Task: estimate the SCAN result for MnAl2O4 spinel (Fd-3m).
Answer: calculated energy band gap 3.17 eV

Task: estimate the G0W0 with spin-orbit coupling result for Al2SnGeS6 (Fdd2, orthorhombic).
Answer: calculated energy band gap 2.74 eV

Q: What does hybrid DFT (HSE06) give for ZnCr2O4 (Fd-3m, cubic)?
A: The calculated energy band gap is 4.60 eV.

Q: What does hybrid DFT (HSE06) give for CoH6C4O6 (P21/c, monoclinic)?
A: The calculated energy band gap is 4.73 eV.

Q: What does hybrid DFT (HSE06) give for LiCaSb (Pnma, orthorhombic)?
A: The calculated energy band gap is 1.17 eV.

Task: estimate the DFT (r2SCAN) result for Mn5B6 (Cmmm).
Answer: calculated energy band gap 0.00 eV

Q: What does hybrid DFT (HSE06) give for kalicinite (KHCO3)?
A: The calculated energy band gap is 7.20 eV.

Q: What does DFT (r2SCAN) give for MgTi4O8 (F-43m, cubic)?
A: The calculated energy band gap is 0.00 eV.

Q: What does hybrid DFT (HSE06) give for AgAlSnTe4 (I-4)?
A: The calculated energy band gap is 1.19 eV.

Q: What does hybrid DFT (HSE06) give for ordered In0.75Ga0.25Sb (I-42m, tetragonal)?
A: The calculated energy band gap is 0.43 eV.

Q: What does hybrid DFT (HSE06) give for monazite LaCrO4?
A: The calculated energy band gap is 2.30 eV.

Q: What does hybrid DFT (HSE06) give for NaCaAsO4 (Pnma, orthorhombic)?
A: The calculated energy band gap is 5.71 eV.

Q: What does hybrid DFT (HSE06) give for BaSi7N10 (Pc, monoclinic)?
A: The calculated energy band gap is 5.27 eV.

Task: estimate the G0W0 with spin-orbit coupling result for Zn5In2Te8 (P2).
Answer: calculated energy band gap 1.75 eV

Task: estimate the hybrid DFT (HSE06) result for BaAg2O2 (I41/amd, tetragonal).
Answer: calculated energy band gap 3.06 eV

Task: estimate the DFT (r2SCAN) result for In4SnO7 (Pmn21, orthorhombic).
Answer: calculated energy band gap 1.63 eV

Task: estimate the r2SCAN+U result for Li5Fe3O8 (Cmc21, orthorhombic).
Answer: calculated energy band gap 0.31 eV

Q: What does r2SCAN+rVV10 give for CrMoTe4 (P-6m2, hexagonal)?
A: The calculated energy band gap is 0.00 eV.

Task: estimate the hybrid DFT (HSE06) result for SiAsS (Pnna).
Answer: calculated energy band gap 2.97 eV

Task: estimate the HSE06+D3 result for Ca(H2PO4)2·H2O (P-1).
Answer: calculated energy band gap 7.55 eV

Q: What does HSE06+D3 give for zincblende CdSe (F-43m, cubic)?
A: The calculated energy band gap is 1.58 eV.
When it is measured, the band gap is 1.67 eV (zincblende).

Task: estimate the DFT (r2SCAN) result for YMnO3 (P63cm).
Answer: calculated energy band gap 0.99 eV
Experiment gives it an optical gap of 1.28 eV (hexagonal, single crystal, 298 K, absorption edge).

Q: What does GW (G₀W₀@HSE06) give for Y(NO3)3 (R3)?
A: The calculated energy band gap is 8.78 eV.

Q: What does hybrid DFT (HSE06) give for CuBe2GaSe4 (I-42m, tetragonal)?
A: The calculated energy band gap is 2.78 eV.

Task: estimate the hybrid DFT (HSE06) result for LiCaBi (Pnma, orthorhombic).
Answer: calculated energy band gap 1.10 eV

Q: What does r2SCAN+rVV10 give for rucklidgeite (PbBi2Te4) (R-3m, rhombohedral)?
A: The calculated energy band gap is 0.78 eV.
Experimentally, PbBi2Te4 (R-3m) has a band gap of 0.23 eV (an indirect gap, at 17 K, by angle-resolved photoemission, on a single crystal).

Q: What does hybrid DFT (HSE06) give for InAl2N3 (Cmc21, orthorhombic)?
A: The calculated energy band gap is 3.51 eV.

Task: estimate the DFT (PBEsol) result for Mg2VN3 (Cmc21, orthorhombic).
Answer: calculated energy band gap 1.88 eV

Task: estimate the DFT (r2SCAN) result for TiSn7O16 (Immm, orthorhombic).
Answer: calculated energy band gap 2.33 eV

Task: estimate the OFR2 result for rock-salt TiC (Fm-3m).
Answer: calculated energy band gap 0.00 eV

Q: What does hybrid DFT (HSE06) give for α-Zr2N2S?
A: The calculated energy band gap is 1.42 eV.
As measured, Zr2N2S (P63/mmc) has an optical gap of 2.9 eV (film, nanostructure, 99 nm, ellipsometry).

Q: What does DFT (r2SCAN) give for Sr4Zn3Si (Pmm2)?
A: The calculated energy band gap is 0.00 eV.